DFT results

ordered Ga0.5Al0.5As (No. 166) | DFT-PBEsol | ρλ perpendicular to the c-axis: 9.576 10⁻¹⁶ Ω m² | (ρλ)_c: 8.245 10⁻¹⁶ Ω m²
NaSc2BiO6 (No. 146), at 8 GPa | DD-r²SCANH | calculated band gap Eg: 4.3 eV
FeRuRhGe (No. 216) | MACE-MPA-0 (machine-learned potential) | lowest Γ-point phonon frequency excluding acoustic modes (imaginary reported as negative): 179.6 1/cm
ZrTi2SiO8 (No. 65) | DFT-PBEsol (remark: without LO-TO splitting) | highest phonon wavenumber at q = 0 (without LO–TO splitting): 817 1/cm
Te (No. 152), -1% uniaxial strain along [0001] | DFT-HSE06 | volume: 37 A^3/atom; vs experiment: unstrained Te (P3121): volume 34.00 Å³/atom (diffraction)
Si2CGe (No. 186) | LAK | E_f: 0.4 eV atom⁻¹
Bi3InO (No. 221) | PBEsol+SOC | density of electronic states g(E) within roughly 0.2 eV on either side of the Fermi level: 0.380 states/eV per atom
AlNi4Sb (No. 216) | DFT-PBEsol | G_Hill: 53.15 GPa | isotropic Young's modulus in the Voigt–Reuss–Hill (VRH) scheme: 144.2 GPa | elastic modulus C11: 207.7 GPa | elastic modulus C12: 148.3 GPa | elastic modulus C44: 78.48 GPa | ν (Hill average): 0.357
Cs2BaH4 (No. 139) | DFT-HSE06 | calculated band gap Eg: 3.4 eV
Mg5HgO6 (No. 123) | WC | density of electronic states g(E) within roughly 0.4 eV on either side of the Fermi level: 0.033 states/eV per atom
CsAlH4 (F-43m) | PET-OMAD-S (machine-learned potential) | polycrystalline longitudinal sound velocity: 2.525 km s⁻¹ | transverse acoustic velocity vT in polycrystalline form: 1.461 km s⁻¹ | ΘD (elastic): 178.7 K
RaAlInTe4 (No. 23), -2.4% uniaxial strain along [100] | HSEsol | calculated band gap Eg: 1.7 eV